Simulation summary

We ran PBE on a (100) slab of orthorhombic chromium tantalate (space group Cmmm, orthorhombic) (6.5 Å film) and found that its surface energy γ is 1.3 J/m^2. When trigonal PbAs2O6 (space group P-31m, trigonal) is calculated with PBE, the E_f is -1.2 eV/atom. When tetragonal CaBi2Pb (space group P4/mmm, tetragonal) is calculated with LDA, the electronic density of states near the Fermi level (within about 0.4 eV) is 0.539 states/eV per atom. We ran r2SCAN+D3(BJ) on a (10-10) slab of wurtzite magnesium telluride (4.0 Å film) and found that its CBM depth below vacuum is 2.6 eV. We ran PBE on monoclinic Ge2BiSbTe4Se (space group Cm, monoclinic) and found that its density ρ is 6.092 g cm⁻³, its average distance from each atom to its closest neighbor is 2.810 Å, its lattice constant a is 13.85 Å, its cell length b is 6.043 Å, its lattice parameter c is 9.780 Å and its interaxial angle β in the conventional cell is 134.8 deg. When wurtzite indium nitride is calculated with r2SCAN, the elastic stiffness c44 is 50.38 GPa, the Voigt-Reuss-Hill Poisson ratio ν_VRH is 0.322, the longitudinal sound speed in the polycrystalline material is 5.598 km/s, the S-wave velocity of the polycrystalline material is 2.872 km/s and the Debye characteristic temperature from elastic data is 383.3 K. In the lab, it shows a Debye temperature of 660 K (calorimetric, fit over narrow temperature range, heat capacity Debye fit). In the lab, InN (P63mc) shows a C44 of 55 GPa (film, grazing-incidence inelastic x-ray scattering). We ran PBE on gallium substituting for tin (Ga(Sn)) (site 1 of 2) in orthorhombic Ag11CuSn4 (space group Fmm2, orthorhombic) (1 in 8) and found that its energy of substitution is 0.0 eV. When Pt4Si3Ge (space group Pm) is calculated with MACE-MPA-0 (machine-learned potential), the E_f is -0.6 eV/atom. When a neutral oxygen vacancy (V(O)) (next to 2 Al, 1 Cu and 1 In) in monoclinic ordered CuIn0.5Al0.5O2 (space group C2/m, monoclinic) (under -0.5% of biaxial strain in the (001) plane (on the ordered crystal's own axes), 32-atom cell) is calculated with PBEsol, the calculated maximum gap around the Fermi energy is 1.517 eV and the calculated HOMO-LUMO gap is 1.517 eV. We ran r2SCAN on a (110) slab of cubic ThPdSn (space group F-43m, cubic) (14.2 Å film) and found that its surface energy γ is 1.4 J/m^2. We ran WC on monoclinic ordered Mg0.5Zn0.5SiN2 (space group P21, monoclinic) and found that its calculated maximum gap around the Fermi energy is 3.417 eV and its calculated HOMO-LUMO gap is 3.417 eV. When a (0001) slab of hexagonal ordered Sn0.5Ge0.5 (space group P-6m2, hexagonal) (7.2 Å film, hydrogen-capped) is calculated with LDA (remark: doubtful: the gap is so narrow that the bands may be crossed or inverted), the calculated bandgap energy is 0.1 eV. We ran PBEsol on a neutral germanium vacancy (V(Ge)) (next to 1 Ge and 3 Sn) in hexagonal ordered Sn0.25Ge0.75 (space group P63mc, hexagonal) (32-atom cell) and found that its mean outward NN displacement Δr around the defect is -0.403 Å and its maximum host-atom displacement is 0.405 Å. When a neutral H interstitial in SiGe5N8 (space group Pm) (28-atom cell, from the pure elements) is calculated with revPBE+D3(BJ) (remark: doubtful: it includes the strain energy of another functional's geometry), the defect formation energy is 2.2 eV. We ran MACE-MPA-0+D3(BJ) (machine-learned potential) on BiSbSeTe2 (space group C2/m) and found that its E_f is -0.3 eV/atom. When the (001) surface of rock-salt LiCl (space group Fm-3m) (12.9 Å film) is calculated with PBE, the surface energy γ is 0.1 J/m^2. When tetragonal ordered Cd0.5Hg0.5Te (space group P-4m2, tetragonal) is calculated with PET-OMAD-S (machine-learned potential), the atomic volume is 34 Å³/atom. We ran PBEsol on a neutral oxygen vacancy (V(O)) (site 3 of 4) in monoclinic ordered Ba0.5Sr0.5TiO3 (space group Pm, monoclinic) (30-atom cell) (remark: doubtful: the result may have an error that comes from the set-up or the analysis) and found that its mean outward NN displacement Δr around the defect is 0.242 Å. We ran LDA on a (100) slab of tetragonal Li3PS2Se2 (space group P-421m, tetragonal) (15.4 Å film) (remark: doubtful: it includes the strain energy of another functional's geometry) and found that its surface energy γ is 0.4 J/m^2. We ran PBE on the (100) surface of Zr3RhCu2 (space group Cmmm) (9.1 Å film) (remark: doubtful: it includes the strain energy of another functional's geometry) and found that its surface energy γ is 1.5 J/m^2. When germanium substituting for phosphorus (Ge(P)) in wurtzite boron phosphide (1 in 18) is calculated with PBE, the lattice constant a is 3.207 Å, the lattice parameter c is 5.331 Å, the average bond length at the dopant site (4 nearest neighbors) is 2.070 Å and the relative variation of the volume per atom is 0.842 %. We ran r2SCAN on orthorhombic lithium metagermanate (space group Cmc21, orthorhombic) and found that its calculated minimum vertical band gap is 4.491 eV. In the lab, it shows an optical gap of 6.0 eV. We ran rev-vdW-DF2 on orthorhombic ordered Hf0.5Ti0.5Ge (space group Pmma, orthorhombic) (remark: doubtful: it includes the strain energy of another functional's geometry) and found that its E_f is -0.5 eV/atom. When a (010) slab of orthorhombic gallium (space group Cmce, orthorhombic) (11.6 Å film) is calculated with PET-OMAD-S (machine-learned potential), the surface energy γ is 0.8 J/m^2. In the lab, Ga (Cmce) shows a mean surface energy of 0.767 J/m² (283 to 293 K).